Calculated properties

When a (001)-oriented surface of cesium triiodide in Pnma (5.2 Å thin film) is calculated with PBE, the ionization energy is 6.10 eV.
We ran r2SCAN on Ge_Te^0 (site 2 of 2) in Ge7SeTe6 in R3 (vs. pure elements, 28 atoms/cell) (remark: doubtful) and found that its defect formation energy is 1.53 eV.
We ran PBEsol on GaAlP2 in Pm and found that its energy of formation is -0.49 eV/atom.
We ran MACE-MPA-0 (machine-learned potential) on SnGeSb2Te5 in Cm and found that its energy of formation is -0.14 eV/atom.
In experiments on ZnGeAs2 (chalcopyrite, I-42d), the electron affinity is 4.2 eV. When the (110) surface of chalcopyrite ZnGeAs2 in I-42d (10.2 Å film) is calculated with optB86b-vdW, the electron affinity is 4.68 eV.
When ordered Hf0.5Zr0.5SeTe in P2/m is calculated with revPBE (remark: doubtful: it includes the strain energy of another functional's geometry), the energy of formation is -1.05 eV/atom.
When a (100)-oriented surface of HfPtSi2 in Pmn2_1 (6.2 Å thin film) is calculated with PBEsol (remark: doubtful: it includes the strain energy of another functional's geometry), the surface energy is 1.39 J/m2.
We ran WC on a (100)-oriented surface of B31 nickel monosilicide (10.3 Å thin film) and found that its density of states within about 0.2 eV of the Fermi level is 0.383 states/eV per atom.
We ran r²SCAN+D3(BJ) on As_Se (site 2 of 2) in ordered InTe0.25Se0.5S0.25 in P3m1 (1 out of 8) (remark: doubtful: the moment doesn't fit the electron count, so bands are partly filled on this k-mesh) and found that its net spin moment of the cell is 0.686 μB and its largest spin moment on one atom is 0.080 μB.
When ScS (Fm-3m) is measured, the band gap is 0 eV (metallic, no gap). When scandium monosulfide in Immm is calculated with PBE+D2, the calculated band gap is 0.00 eV.
When V_Fe^0 in Fe2Se3O9 in P6_3/m (28-atom simulation cell) is calculated with WC (remark: not the ground state), the net spin moment of the cell is 10 μB and the largest spin moment on one atom is 3.847 μB.
When C_N in ordered Al0.75In0.25N in P-43m (1 out of 16) is calculated with PBEsol, the net spin moment of the cell is 1 μB and the largest spin moment on one atom is 0.255 μB.
We ran LDA on ordered CsCd0.5Hg0.5Cl3 in Fm-3m and found that its highest zone-centre vibration of the computed cell is 308.1 cm⁻¹.
We ran r2SCAN on a (101)-oriented surface of C16 Zr2Rh (10.5 Å thin film) and found that its mean distance to the nearest neighbour is 2.678 Å, its distance between the film's outermost nuclei is 9.003 Å and its shortest distance between two atoms is 2.589 Å.
We ran PBEsol on CsTlCl3 in Fm-3m and found that its energy of formation is -1.36 eV/atom.
When a (001)-oriented surface of ordered Ge0.5Si0.5O2 in C2 (12.7 Å thin film) is calculated with HSE06@PBE, the electron affinity is 4.38 eV.
We ran PET-MAD-S 1.6 (machine-learned potential) on Al2CS in R3m and found that its shear modulus (Hill average) is 67.04 GPa, its Young's modulus (Hill average) is 163.6 GPa, its elastic constant C11 is 226.6 GPa, its elastic constant C12 is 55.26 GPa, its elastic constant C13 is 32.32 GPa and its elastic constant C33 is 189.2 GPa.
Measurements on CuAlTe2 (I-42d) find a band gap of 2.06 eV (chalcopyrite, 300 K). When copper aluminum ditelluride in I-42d is calculated with PBE, the calculated smallest direct gap is 1.155 eV.
We ran r2SCAN on Hg_Tl in L12 LaTl3 in Pm-3m (1 out of 24) and found that its lattice constant a is 4.859 Å, its mean distance from the doped site to its 12 nearest neighbours is 3.416 Å and its change in volume per atom is -0.298 %.
When ordered HfSnS1.5Te2Se0.5 in Pm is calculated with PBE+D3(BJ), the volume is 27.5 Å³/atom.
When Tl_Pb (site 3 of 3) in MgPb3O4 in P4mm (1 out of 12) is calculated with LDA (remark: doubtful), the net spin moment of the cell is 0.372 μB and the largest spin moment on one atom is 0.029 μB.
When V_Ti^0 (site 2 of 2) in ordered Ba0.5Sr0.5TiO3 in R3m (30-atom simulation cell) is calculated with WC, the net spin moment of the cell is 4 μB and the largest spin moment on one atom is 0.813 μB.
When InAl2P3 in Imm2 is calculated with HSE06@PBE, the calculated band gap is 2.22 eV.
When a (010)-oriented surface of Ti2IrCo2Al in Amm2 (7.5 Å thin film) is calculated with PBE (remark: doubtful: it includes the strain energy of another functional's geometry), the surface energy is 2.24 J/m2.
When YSc2In2N5 in I4mm is calculated with PBE, the elastic Debye temperature is 584.6 K.
We ran r²SCAN+D3(BJ) on a 2D sheet of SnSSe in Cm (layer number N = 1) (remark: doubtful) and found that its ionization energy is 6.46 eV.
When GaAsP2 in Cm is calculated with optB88-vdW, the mean electron mass is 0.25 m_e.
When V_Si^0 in MnSiO4 in Cmmm (36-atom simulation cell) is calculated with r2SCAN (remark: doubtful: the moment doesn't fit the electron count, so bands are partly filled on this k-mesh), the net spin moment of the cell is 0.519 μB and the largest spin moment on one atom is 2.697 μB.
We ran PBEsol on a (0001) surface slab of Au2InGa2 (thickness ≈ 13 Å, indices referred to the ordered cell, Al substituted for the outermost Ga) and found that its density of states within about 0.2 eV of the Fermi level is 0.369 states/eV per atom.
We ran PBE on a (11-20)-oriented surface of trigonal lithium niobate (5.1 Å thin film) and found that its ionization energy is 6.31 eV.
When F_i^0 in PbSiGe2 in P-4m2 (32-atom simulation cell) is calculated with PBEsol, the density of states within about 0.4 eV of the Fermi level is 0.183 states/eV per atom.
When a (111)-oriented surface of PdCd3 in Pm-3m (7.2 Å thin film) is calculated with vdW-DF-cx, the work function is 4.22 eV.